PET-MAD-S 1.6 (machine-learned potential) run on Ta3Zr2NbSn2 (space group Pm) finished: Hill-averaged shear modulus GH = 49.86 GPa, Hill-averaged Young's modulus = 132.5 GPa, frequency of the highest optical mode at Γ in the computed cell = 215.5 cm⁻¹, formation energy referenced to the Pmm2 phases of Ta3Nb3Sn2 and Ta3Zr3Sn2 = 8.545 meV per atom
SevenNet-0 (machine-learned potential) run on Li3ZnSn (space group R3m, rhombohedral) finished: Hill-averaged shear modulus GH = 8.94 GPa, Hill-averaged Young's modulus = 24.84 GPa, single-crystal elastic constant C11 = 65.95 GPa, single-crystal elastic constant C12 = 32.70 GPa, single-crystal elastic constant C13 = 20.42 GPa, single-crystal elastic constant C33 = 59.15 GPa
Stillinger-Weber (force field) run on ordered Cd0.6Hg0.2Zn0.2Te (space group Cm, monoclinic) finished: Hill-averaged shear modulus GH = 18.80 GPa, Hill-averaged Young's modulus = 49.45 GPa
MACE-MPA-0 (machine-learned potential) run on Ga4Al2P3SbAs2 (space group Cm, monoclinic) finished: Hill-averaged shear modulus GH = 35.96 GPa, Hill-averaged Young's modulus = 92.89 GPa, frequency of the highest optical mode at Γ in the computed cell = 388.1 cm⁻¹, formation energy referenced to the Cm phases of Ga4Al2P3As3 and Ga4Al2P3Sb3 = 2.428 meV per atom, Poisson's ratio (Voigt–Reuss–Hill average) = 0.292, hardness (Vickers, empirical estimate) = 5.430 GPa
SevenNet-l3i5 (machine-learned potential) run on ordered Na2Mg0.5Cd0.5Cl4 (space group P2/m, monoclinic) finished: Hill-averaged shear modulus GH = 10.10 GPa, Hill-averaged Young's modulus = 26.53 GPa, frequency of the highest optical mode at Γ in the computed cell = 305.8 cm⁻¹, formation energy referenced to the Pbam phases of Na2CdCl4 and Na2MgCl4 = 1.345 meV per atom, Poisson's ratio (Voigt–Reuss–Hill average) = 0.313, speed of sound (longitudinal, polycrystalline) = 3.815 km/s
PET-MAD-S 1.6 (machine-learned potential) run on Nb3W3C5 (space group Cm, monoclinic) finished: Hill-averaged shear modulus GH = 138.2 GPa, Hill-averaged Young's modulus = 349.2 GPa, Poisson's ratio (Voigt–Reuss–Hill average) = 0.263, speed of sound (longitudinal, polycrystalline) = 6.050 km/s, aggregate shear-wave velocity VS = 3.430 km/s, Debye characteristic temperature from elastic data = 504.0 K
GGA-PBE run on hexagonal tungstia (space group P6/mmm, hexagonal) finished: Hill-averaged shear modulus GH = 115.8 GPa, Hill-averaged Young's modulus = 285.6 GPa, single-crystal elastic constant C11 = 378.4 GPa, single-crystal elastic constant C12 = 86.22 GPa, single-crystal elastic constant C13 = 30.01 GPa, single-crystal elastic constant C33 = 568.9 GPa
PET-OMat-S (machine-learned potential) run on ordered In0.8Ga0.2P (space group Imm2, orthorhombic) finished: Hill-averaged shear modulus GH = 33.58 GPa, Hill-averaged Young's modulus = 85.13 GPa, Poisson's ratio (Voigt–Reuss–Hill average) = 0.268, hardness (Vickers, empirical estimate) = 5.070 GPa, speed of sound (longitudinal, polycrystalline) = 4.850 km/s, aggregate shear-wave velocity VS = 2.732 km/s
MACE-MPA-0 (machine-learned potential) run on Nb5SbO6 (space group I4/mmm, tetragonal) finished: Hill-averaged shear modulus GH = 57.34 GPa, Hill-averaged Young's modulus = 155.1 GPa, frequency of the highest optical mode at Γ in the computed cell = 473.7 cm⁻¹
GGA-PBEsol run on ordered Ta0.75Nb0.25P (space group C2, monoclinic) (remark: doubtful) finished: Hill-averaged shear modulus GH = 121.5 GPa, Hill-averaged Young's modulus = 306.6 GPa, Poisson's ratio (Voigt–Reuss–Hill average) = 0.262, speed of sound (longitudinal, polycrystalline) = 6.081 km/s, aggregate shear-wave velocity VS = 3.453 km/s, Debye characteristic temperature from elastic data = 458.6 K
MACE-MPA-0 (machine-learned potential) run on ordered SnSi0.5Ge2.5Pb (space group C2, monoclinic) finished: Hill-averaged shear modulus GH = 16.99 GPa, Hill-averaged Young's modulus = 44.62 GPa, frequency of the highest optical mode at Γ in the computed cell = 261.0 cm⁻¹, formation energy referenced to the C2 phases of Sn2Si3Ge5 and Sn2Pb3Ge5 = 8.186 meV per atom
EAM (force field) run on FeCoNi (space group P3m1, trigonal) finished: Hill-averaged shear modulus GH = 55.36 GPa, Hill-averaged Young's modulus = 148.5 GPa, single-crystal elastic constant C11 = 273.5 GPa, single-crystal elastic constant C12 = 114.4 GPa, single-crystal elastic constant C13 = 82.28 GPa, single-crystal elastic constant C33 = 297.8 GPa [expt.: FeCoNi (alloy, Fm-3m): shear modulus = 65 GPa (isotropic average from single-crystal sound velocities); FeCoNi (Fm-3m): Young's modulus = 162 GPa (polycrystal)]
PBEsol+D3 run on rocksalt barium monosulfide (space group Fm-3m, cubic) finished: Hill-averaged shear modulus GH = 26.38 GPa, Hill-averaged Young's modulus = 66.76 GPa, single-crystal elastic constant C11 = 112.0 GPa, single-crystal elastic constant C12 = 15.09 GPa, single-crystal elastic constant C44 = 17.13 GPa, Poisson's ratio (Voigt–Reuss–Hill average) = 0.265
MACE-MPA-0 (machine-learned potential) run on MoGeSi (space group I4mm) finished: Hill-averaged shear modulus GH = 143.7 GPa, Hill-averaged Young's modulus = 344.2 GPa, single-crystal elastic constant C11 = 381.8 GPa, single-crystal elastic constant C12 = 116.4 GPa, single-crystal elastic constant C13 = 84.62 GPa, single-crystal elastic constant C33 = 372.1 GPa
r2SCAN meta-GGA run on B2AsN (space group P-4m2) finished: Hill-averaged shear modulus GH = 183.1 GPa, Hill-averaged Young's modulus = 424.0 GPa, formation energy referenced to the F-43m phases of BAs and BN = 757.6 meV per atom, Poisson's ratio (Voigt–Reuss–Hill average) = 0.158, speed of sound (longitudinal, polycrystalline) = 9.693 km/s, aggregate shear-wave velocity VS = 6.180 km/s
SevenNet-l3i5 (machine-learned potential) run on HfTaSi (space group Ima2, orthorhombic) finished: Hill-averaged shear modulus GH = 63.48 GPa, Hill-averaged Young's modulus = 168.9 GPa, Poisson's ratio (Voigt–Reuss–Hill average) = 0.330, speed of sound (longitudinal, polycrystalline) = 4.514 km/s, aggregate shear-wave velocity VS = 2.272 km/s, Debye characteristic temperature from elastic data = 292.5 K
MACE-MPA-0 (machine-learned potential) run on Sn2Si3Ge5 (space group C2) finished: Hill-averaged shear modulus GH = 28.79 GPa, Hill-averaged Young's modulus = 74.69 GPa
SevenNet-l3i5 (machine-learned potential) run on Mg3CdO4 (space group Pm-3m) finished: Hill-averaged shear modulus GH = 74.87 GPa, Hill-averaged Young's modulus = 193.8 GPa, formation energy referenced to the Fm-3m phases of MgO and CdO = 124.3 meV per atom, Poisson's ratio (Voigt–Reuss–Hill average) = 0.294, speed of sound (longitudinal, polycrystalline) = 7.385 km/s, aggregate shear-wave velocity VS = 3.989 km/s
MACE-MPA-0 (machine-learned potential) run on Ba2TiNbO6 (space group Fm-3m, cubic) finished: Hill-averaged shear modulus GH = 87.35 GPa, Hill-averaged Young's modulus = 220.9 GPa, frequency of the highest optical mode at Γ in the computed cell = 607.5 cm⁻¹, Poisson's ratio (Voigt–Reuss–Hill average) = 0.264, speed of sound (longitudinal, polycrystalline) = 6.655 km/s, aggregate shear-wave velocity VS = 3.767 km/s
PBE+D3 run on CuAu-ordered Ga2SbAs (space group P-4m2) (remark: doubtful) finished: Hill-averaged shear modulus GH = 32.05 GPa, Hill-averaged Young's modulus = 80.28 GPa, Poisson's ratio (Voigt–Reuss–Hill average) = 0.253, speed of sound (longitudinal, polycrystalline) = 4.313 km/s, aggregate shear-wave velocity VS = 2.482 km/s, Debye characteristic temperature from elastic data = 274.1 K
GGA-PBEsol run on ordered In0.5Ga0.5S0.75Se0.25 (space group Pm, monoclinic) finished: Hill-averaged shear modulus GH = 24.64 GPa, Hill-averaged Young's modulus = 60.29 GPa, Poisson's ratio (Voigt–Reuss–Hill average) = 0.223, speed of sound (longitudinal, polycrystalline) = 3.656 km/s, aggregate shear-wave velocity VS = 2.182 km/s, Debye characteristic temperature from elastic data = 257.3 K
SevenNet-l3i5 (machine-learned potential) run on ordered Mg0.25Cd0.25Zn0.5O (space group Amm2, orthorhombic) finished: Hill-averaged shear modulus GH = 27.46 GPa, Hill-averaged Young's modulus = 75.68 GPa, frequency of the highest optical mode at Γ in the computed cell = 551.4 cm⁻¹, formation energy referenced to the Cmmm phases of MgZnO2 and CdZnO2 = 18.10 meV per atom, Poisson's ratio (Voigt–Reuss–Hill average) = 0.378, speed of sound (longitudinal, polycrystalline) = 5.346 km/s
PET-OMAD-S (machine-learned potential) run on ordered Sn0.25Si0.25Ge0.5 (space group Cm, monoclinic) finished: Hill-averaged shear modulus GH = 24.53 GPa, Hill-averaged Young's modulus = 64.24 GPa, formation energy referenced to the Fmm2 phases of SnSi3 and SnGe3 = 5.121 meV per atom, Poisson's ratio (Voigt–Reuss–Hill average) = 0.310, hardness (Vickers, empirical estimate) = 3.703 GPa, speed of sound (longitudinal, polycrystalline) = 4.376 km/s
PET-MAD-S 1.6+D3(BJ) (machine-learned potential) run on ordered Hf0.75Zr0.25S1.25Se0.75 (space group Pm, monoclinic) finished: Hill-averaged shear modulus GH = 23.08 GPa, Hill-averaged Young's modulus = 56.78 GPa, Poisson's ratio (Voigt–Reuss–Hill average) = 0.230
MACE-MPA-0 (machine-learned potential) run on PtRu3Ni2Si3 (space group Amm2) finished: Hill-averaged shear modulus GH = 82.25 GPa, Hill-averaged Young's modulus = 219.4 GPa, frequency of the highest optical mode at Γ in the computed cell = 358.6 cm⁻¹, Poisson's ratio (Voigt–Reuss–Hill average) = 0.334, speed of sound (longitudinal, polycrystalline) = 5.685 km/s, aggregate shear-wave velocity VS = 2.838 km/s
MACE-MPA-0 (machine-learned potential) run on ordered Mg0.5Zn0.5SiO3 (space group R3, rhombohedral) finished: Hill-averaged shear modulus GH = 89.51 GPa, Hill-averaged Young's modulus = 230.1 GPa, single-crystal elastic constant C11 = 392.2 GPa, single-crystal elastic constant C12 = 142.0 GPa, single-crystal elastic constant C13 = 71.86 GPa, single-crystal elastic constant C33 = 288.1 GPa
PET-OMat-S (machine-learned potential) run on InGaAl2Sb4 (space group Pm) finished: Hill-averaged shear modulus GH = 24.22 GPa, Hill-averaged Young's modulus = 61.46 GPa, Poisson's ratio (Voigt–Reuss–Hill average) = 0.269, hardness (Vickers, empirical estimate) = 3.657 GPa, speed of sound (longitudinal, polycrystalline) = 4.014 km/s, aggregate shear-wave velocity VS = 2.258 km/s
MACE-MPA-0 (machine-learned potential) run on Ag3Al4 (space group C2/m, monoclinic) finished: Hill-averaged shear modulus GH = 26.46 GPa, Hill-averaged Young's modulus = 71.72 GPa
MACE-MPA-0 (machine-learned potential) run on Na2NbSbO6 (space group R3, rhombohedral) finished: Hill-averaged shear modulus GH = 34.24 GPa, Hill-averaged Young's modulus = 88.16 GPa, frequency of the highest optical mode at Γ in the computed cell = 692.1 cm⁻¹, formation energy referenced to the R-3 phases of NaNbO3 and NaSbO3 = 43.04 meV per atom, Poisson's ratio (Voigt–Reuss–Hill average) = 0.287, speed of sound (longitudinal, polycrystalline) = 5.123 km/s
PET-OMat-S (machine-learned potential) run on TaCrAlC (space group P-3m1, trigonal) finished: Hill-averaged shear modulus GH = 112.8 GPa, Hill-averaged Young's modulus = 277.5 GPa, single-crystal elastic constant C11 = 318.1 GPa, single-crystal elastic constant C12 = 93.73 GPa, single-crystal elastic constant C13 = 109.5 GPa, single-crystal elastic constant C33 = 278.7 GPa
PET-OMat-S (machine-learned potential) run on ordered Ga0.8Al0.2P0.8As0.2 (space group Imm2, orthorhombic) finished: Hill-averaged shear modulus GH = 46.85 GPa, Hill-averaged Young's modulus = 115.9 GPa, Poisson's ratio (Voigt–Reuss–Hill average) = 0.237, hardness (Vickers, empirical estimate) = 7.074 GPa, speed of sound (longitudinal, polycrystalline) = 5.891 km/s, aggregate shear-wave velocity VS = 3.459 km/s
GGA-PBE run on ordered InP0.5As0.25Sb0.25 (space group R3m, rhombohedral) finished: Hill-averaged shear modulus GH = 24.22 GPa, Hill-averaged Young's modulus = 62.34 GPa, single-crystal elastic constant C11 = 84.45 GPa, single-crystal elastic constant C12 = 33.35 GPa, single-crystal elastic constant C13 = 26.95 GPa